Simulation summary

At the r2SCAN level, ordered LuSi0.25Ge0.75S in No. 121 shows a cell volume per atom of 19.5 Å³/atom.
According to r2SCAN, CdIn2SiAsP3 in No. 8 has a cell volume per atom of 24.1 Å³/atom.
At the AM05 level, Nb2Ni in No. 69 shows a cell volume per atom of 15.2 Å³/atom.
At the rev-vdW-DF2 level, TiTaB2 in No. 38 shows a cell volume per atom of 10.8 Å³/atom.
According to HSE06, Al6P2As3Sb in No. 115 has a cell volume per atom of 23.1 Å³/atom.
According to PET-OMAD-S (machine-learned potential), GePbSi3C4Sn in P1 has a cell volume per atom of 14.5 Å³/atom.
At the r2SCAN+rVV10 level, Cu2Ag5 in No. 12 shows a cell volume per atom of 15.4 Å³/atom.
At the r2SCAN level, Ru3Al5 in No. 35 shows a cell volume per atom of 13.9 Å³/atom.
At the r2SCAN level, Ga2PAs in P3m1 shows a cell volume per atom of 21.5 Å³/atom.
At the PBEsol level, Ga3Sb2 in No. 164 shows a cell volume per atom of 24.4 Å³/atom.
At the PBEsol level, YScIn2N4 in I4/mmm (at 8 GPa) shows a cell volume per atom of 12.2 Å³/atom.
According to rVV10, SrAgPd2Ga in No. 119 has a cell volume per atom of 22.0 Å³/atom.
At the LDA level, antiperovskite Mn3ZnN in No. 221 shows a cell volume per atom of 10.1 Å³/atom. Experimentally, it has a volume of 11.88 Å³/atom (diffraction).
At the mBEEF level, ordered PbHf0.5Zr0.5O3 in No. 146 (remark: doubtful: it relaxed to a cell whose proportions differ from the given one's by over 8%) shows a cell volume per atom of 18.1 Å³/atom.
At the TPSS level, Hf2PtNiGe2 in No. 160 shows a cell volume per atom of 17.9 Å³/atom.
According to HSE06, Ta3Nb3As3Sb2P in No. 5 (at 6 gigapascals) has a cell volume per atom of 17.6 Å³/atom.